DFT results

Mn5Si3-type Y5Si3, -1.5% uniaxial strain parallel to [0001]; DFT-r2SCAN; a: 8.473 Å; lattice constant c: 6.302 Å; density ρ: 4.481 g cm⁻³; mean nearest-neighbour distance: 2.945 Å; minimum first-shell distance around Y: 2.910 Å; maximum first-shell bond length around yttrium: 3.768 Å [measured: unstrained Y5Si3 (P63/mcm): a = 8.403, c = 6.303 Å, density = 4.514 g/cm³ (X-ray)]
trigonal ordered Ta0.5Nb0.5C (P3m1, #156), keeping the TaNbN2 lattice; LAK; N(E) within ~0.2 eV of E_F: 0.614 states/eV per atom; mean Fermi velocity ⟨v_F⟩: 4.340 10⁵ m/s
Ga2CS (R3m), -2% uniaxial strain along [0001]; HSE06@PBE; theoretical lowest direct band-gap energy E_dir: 2.157 eV
H2FeO2, two-dimensional crystal, in-plane ε_xx = ε_yy = -0.5%; DFT-PBEsol; magnetic moment: 0.80 μ_B/atom
tetragonal FeNiB2 (I-4m2, #119); DFT-PBEsol; magnetic moment: 0.22 μ_B/atom
tetragonal ordered GaP0.4As0.4Sb0.2 (I-4m2, #119); HSE06+D3(BJ); theoretical band-gap energy: 1.36 eV
cubic ZrSe2 (Fm-3m, #225); DFT (LDA) (remark: doubtful: it includes the strain energy of another functional's geometry); heat of formation: -1.07 eV per atom
FeNiTe2 (P-3m1), -3% biaxial strain in the (10-10) plane; DFT-PBEsol; lattice constant c: 5.057 Å; density ρ: 9.287 g cm⁻³; mean nearest-neighbour distance: 2.532 Å; minimum first-shell distance around Ni: 2.528 Å; maximum first-shell bond length around nickel: 2.643 Å; out-of-plane strain ε_⊥ for the (10-10) orientation: 2.800 %
NaLi2CuO2 (I4mm), +1.5% biaxial strain in the (001) plane; DFT-PBEsol; a: 3.670 Å; lattice constant c: 10.51 Å; density ρ: 3.107 g cm⁻³; mean nearest-neighbour distance: 1.932 Å; minimum first-shell distance around Cu: 1.787 Å; maximum first-shell bond length around copper: 1.810 Å
Ru3Co (Imm2), +3% uniaxial strain along [010]; PBE+rVV10L; theoretical band-gap energy: 0.00 eV
Li2PbHfSe4 (Pmm2), at 1 GPa; GW (G0W0 from PBE); theoretical band-gap energy: 0.99 eV
W2V2S5Te3 (Cm); r2SCAN+D3(BJ); minimum first-shell distance around Te: 2.692 Å; maximum first-shell bond length around tellurium: 2.737 Å
tetragonal SnBrCl (P4/nmm, #129); DFT-PBE; heat of formation: -0.90 eV per atom
orthorhombic GeSi2O6 (C222, #21), under an applied pressure of 4 GPa; HSE06@PBE; theoretical band-gap energy: 6.59 eV
MgCd4Se2Te3 (I-4m2), -1.5% uniaxial strain along [110]; PET-OMAD-S (machine-learned potential); V/N: 31.2 A^3/atom
tetragonal Hf3Ge2 (P4/mbm, #127), +1.2% uniaxial strain parallel to [110]; DFT-r2SCAN; a: 7.150 Å; lattice constant c: 3.685 Å; density ρ: 12.00 g cm⁻³; mean nearest-neighbour distance: 2.709 Å; minimum first-shell distance around Hf: 2.722 Å; maximum first-shell bond length around hafnium: 2.849 Å [measured: unstrained Hf3Ge2 (U3Si2 type, P4/mbm): a = 7.06, c = 3.72 Å]